Calculated properties

According to optPBE-vdW, Y2Cu3Ga (Cm) (remark: doubtful: it includes the strain energy of another functional's geometry) has a formation energy of -0.4 eV/atom. According to r²SCAN, Hf₃IrAl₃Si₂ (P6̄2m) has an intrinsic resistivity at 300 K of 131 μΩ cm. According to PBEsol, Ba₂LaS₃ (P3̄m1) has a N(E) within ~0.2 eV of EF of 0.330 states/eV per atom, a G_VRH of 32.19 GPa, an E_Hill of 81.69 GPa, a c11 of 98.34 GPa, a c12 of 31.62 GPa and a c13 of 44.70 GPa. At the PET-OMat-S (machine-learned potential) level, Sr₂Au₂NiO₂Se₂ (I4/mmm) shows a lowest optical phonon frequency at Γ (imaginary shown as negative) of -58.45 cm-1. At the HSE06 level, Sr₈RuIr₃ (Pm3̄m) ([111] axis strained by +2%, remaining dimensions unchanged) shows a calculated band gap of 0.0 eV. According to WC, B4 magnesium selenide (-1.2% (101̄0) biaxial strain) has an atomic volume of 26 Å³/atom. According to r²SCAN, BeAg₂TiS₄ (I4̄2m) has a static relative permittivity of 11. According to r²SCAN, w-boron nitride (sheared by +0.75% between the [112̄0] and [11̄00] axes) (remark: without LO-TO splitting) has a highest optical phonon frequency at Γ of 1145 cm-1. As measured, unstrained BN (hexagonal layered (h-BN), P63/mmc) has a highest zone-centre phonon of 1365 cm⁻¹ (powder, Raman spectroscopy).